Simulation summary

Within r²SCAN, CaMgO2 (Pmn21) is found to have a crystal density of 3.16 g/cm3 and a formation energy with respect to competing phases of 74 meV per atom.

Within r²SCAN, LiPaUO6 (C2/c) is found to have a crystal density of 8.55 g/cm3, a formation energy with respect to competing phases of 11 meV per atom and a cohesive energy of 6.73 eV per atom.

PbSnSe2 (R-3m) was studied in HSE06, where its theoretical direct band gap equals 0.13 eV.

Within r²SCAN, millerite (NiS) is found to have a bulk modulus of 74 GPa. In the lab, it shows a bulk modulus of 111 GPa (single crystal, single-crystal X-ray diffraction to 34.7 GPa).

Within r²SCAN, Mn5Fe2S8 (I4/mmm) is found to have a bulk modulus of 74 GPa.

Within r²SCAN, Co4Ni8Zn3Ga (Pm-3m) is found to have an energetic preference for ferromagnetism over the lowest-lying alternative ordering of 5 meV per magnetic atom.

Within r2SCAN+rVV10, InAl4As5 (P21) is found to have a net magnetization of 0.00 μB/atom.

Within r²SCAN, SnPO3Cl3 (P-1) is found to have a bulk modulus of 5 GPa.

LiNbO3-type ZnSnO3 was studied in r²SCAN, where its formation energy per atom equals -1.74 eV per atom.

A (1 1 -2)-oriented surface of AsSeS (C2/m) was studied in r2SCAN+rVV10, where its IP equals 5.33 eV.

A (1 2 0)-oriented surface of wurtzite-derived BeSiN2 was studied in r²SCAN, where its surface energy σ equals 2.52 J m-2.

Within r²SCAN, the (0001) surface of Ti3C2 MXene (P63/mmc) is found to have a surface energy σ of 1.73 J m-2.